| crystal | symmetry | system | theory | result | experimental value |
|---|---|---|---|---|---|
| MoAl2 | Cmmm | Ga substituting for Al (site 2 of 3), 1 in 36 | DFT (r2SCAN) | lattice parameter a 4.098 Å; b-axis length 12.06 Å; unit-cell edge length c 3.650 Å; average bond length at the dopant site (12 nearest neighbors) 2.761 Å; volume change per atom 0.061 % | - |
| S2 Ta1 | - | P incorporated on the S sublattice in a sheet, 1 out of 24 | DFT (r2SCAN) | lattice parameter a 3.390 Å; z_max − z_min of the atomic positions 3.119 Å; average bond length at the dopant site (3 nearest neighbors) 2.451 Å; change in the in-plane area per atom 0.293 % | - |
| zinc-blende SiGe | F-43m | - | DFT (r2SCAN) | lattice parameter a 5.543 Å | - |
| Al1 Rh3 | P63/mmc | - | DFT (r2SCAN) | lattice parameter a 5.405 Å; unit-cell edge length c 4.333 Å | - |
| Mo1 Se6 Te2 W3 | Pmm2 | As incorporated on the Se sublattice (site 3 of 3), 1 out of 12 | PBE+D3(BJ) | lattice parameter a 3.325 Å; b-axis length 13.09 Å; unit-cell edge length c 5.760 Å; average bond length at the dopant site (3 nearest neighbors) 2.564 Å; volume change per atom -0.592 % | - |
| Ca2 Hf1 S6 Zr1 | R3 | Se incorporated on the S sublattice (site 2 of 2), 1 out of 18 | DFT-PBE | lattice parameter a 6.812 Å; unit-cell edge length c 17.96 Å; average bond length at the dopant site (4 nearest neighbors) 2.837 Å; volume change per atom 0.831 % | - |
| Hf1 O4 W1 | Pc | Cl incorporated on the O sublattice (site 4 of 4), 1 out of 16 | DFT (r2SCAN) | lattice parameter a 5.163 Å; b-axis length 5.164 Å; unit-cell edge length c 5.231 Å; average bond length at the dopant site (3 nearest neighbors) 2.498 Å; volume change per atom 4.144 % | - |
| Mo1 Te4 Ti1 | - | 2D slab | DFT-PBE | lattice parameter a 3.604 Å; b-axis length 6.325 Å; mean distance to the closest neighbouring atom 2.756 Å; z_max − z_min of the atomic positions 3.623 Å; average distance between Te and its 3 nearest neighbours 2.769 Å | - |
| Ca1 Se2 Te2 Y2 | P2/m | As incorporated on the Se sublattice, 1 out of 8 | DFT-PBEsol | lattice parameter a 7.107 Å; b-axis length 4.275 Å; unit-cell edge length c 7.235 Å; average bond length at the dopant site (4 nearest neighbors) 2.849 Å; volume change per atom 0.273 % | - |
| Hf2Al3 | Fdd2 | - | DFT (r2SCAN) | lattice parameter a 9.479 Å; b-axis length 13.74 Å; unit-cell edge length c 5.494 Å; density 8.127 g/cm3; mean distance to the closest neighbouring atom 2.709 Å; minimum interatomic distance 2.627 Å | a = 9.529, b = 13.763, c = 5.522 Å (on the paper's own axes), density 8.036 g/cm³ (X-ray) |
| Ag1 I4 In1 | P-3m1 | - | PBE+D3(BJ) | lattice parameter a 4.231 Å; unit-cell edge length c 25.81 Å | - |
| C2 Nb1 Si1 | R3m | - | DFT-PBE | lattice parameter a 3.207 Å; unit-cell edge length c 16.69 Å; density 4.858 g/cm3; mean distance to the closest neighbouring atom 1.967 Å; minimum interatomic distance 1.929 Å | - |